fluorite-type PtSn2, (111) facet, 3.8 Å film / LDA / calculated band-gap energy: 0.00 eV
BiSbSTe2 (space group Cm) / PET-OMAD-S (machine-learned potential) / arithmetic mean of the Voigt and Reuss shear moduli: 16.56 GPa / Young's modulus (Voigt–Reuss–Hill average): 42.23 GPa / ν (Hill average): 0.275 / polycrystalline P-wave velocity: 2.777 km s⁻¹ / polycrystalline transverse sound velocity: 1.548 km s⁻¹ / θD^el: 165.7 K
Sb2Se2Te (space group R3m), freestanding sheet, 1 layer / PET-OMat-S+D3(BJ) (machine-learned potential) / energy of cleavage: 0.40 J m-2
ilmenite-type NaNbO3 (space group R-3) / r2SCAN / arithmetic mean of the Voigt and Reuss shear moduli: 43.51 GPa / Young's modulus (Voigt–Reuss–Hill average): 111.9 GPa / c11: 214.2 GPa / c12: 104.3 GPa / c13: 32.58 GPa / c33: 102.4 GPa
Ti2HfCN2 (space group P-3m1), Zr substituting for Ti, 1 in 8 / PBEsol / substitution energy E_sub: 0.25 eV
PbZnS2 (space group R3m) / r2SCAN / mh* (harmonic average over directions): 0.684 m0
CoB (space group Pnma), (001) facet, 7.8 Å film / PBE / workfunction: 5.09 eV
GaAl2N3 (space group P3m1), under +2% of biaxial strain in the (0001) plane ({111} on the underlying cubic axes) / HSE06@PBE / calculated maximum gap around the Fermi energy: 3.941 eV / calculated ε(lowest unoccupied) − ε(highest occupied): 3.941 eV [measured: GaAl2N3 (alloy, P63mc): band gap = 4.87 eV (film, optical transmittance and reflectance)]
ilmenite-type LiNbO3 (space group R-3), (10-11) surface, 4.3 Å film / HSE06@PBE / calculated band-gap energy: 5.02 eV [measured: bulk LiNbO3 (R3c): band gap = 4.0 eV (approximate value)]
Mn3Co3Si2 (space group R-3m) / optB86b-vdW (remark: doubtful: it includes the strain energy of another functional's geometry) / enthalpy of formation: -0.26 eV/atom
MgO (space group Fm-3m), (001) surface, 12.6 Å film / PBEsol / ionisation energy: 5.27 eV [measured: MgO (Fm-3m): ionisation energy = 6.7 eV (MIES)]
HfZrTi2O8 (space group P-4m2) / PBE / V/N: 10.8 Å³/atom
InGa2AlP4 (space group C2) / SevenNet-l3i5 (machine-learned potential) / V/N: 22.1 Å³/atom
tetragonal GeS2 (space group I-42d), (110) facet, 7.9 Å film / PBEsol+D3(BJ) / ionisation energy: 6.30 eV
rocksalt ScN (space group Fm-3m), (001) facet, 20.3 Å film / PBEsol / average DOS within approximately ±0.2 eV of the Fermi level: 0.018 states/eV per atom
6H-ZnS (space group P63mc), neutral missing Zn atom (site 3 of 3), 36-atom cell / B3LYP (remark: doubtful) / net magnetic moment of the simulation cell (spin only): 0.500 μ_B / maximum spin magnetic moment on a single atom: 0.197 μ_B